Calculated properties

When berlinite aluminium phosphate (P3<sub>1</sub>21) (sheared by +3.6% between the [1-100] and [11-20] axes) is calculated with optB88-vdW (remark: doubtful), the harmonic mean of the directional hole effective masses is 4.108 m0.
When Rb2PtI6 (Fm-3m) (+3% biaxial strain in the (001) plane) is calculated with GGA-PBEsol, the computed minimum direct band gap is 0.257 eV. As measured, unstrained Rb2PtI6 (Fm-3m) has an optical gap of 1.33 eV (powder).
We ran GGA-PBE on monoclinic Zn<sub>11</sub>NiMg<sub>17</sub> (Cm) and found that its largest single-site spin moment (m<sub>max</sub>) is 0.000 Bohr magnetons.
We ran PET-MAD-S 1.6 (machine-learned potential) on cubic ScLiNa<sub>2</sub>F<sub>6</sub> (Fm-3m) and found that its cell volume per atom is 12.3 A^3/atom.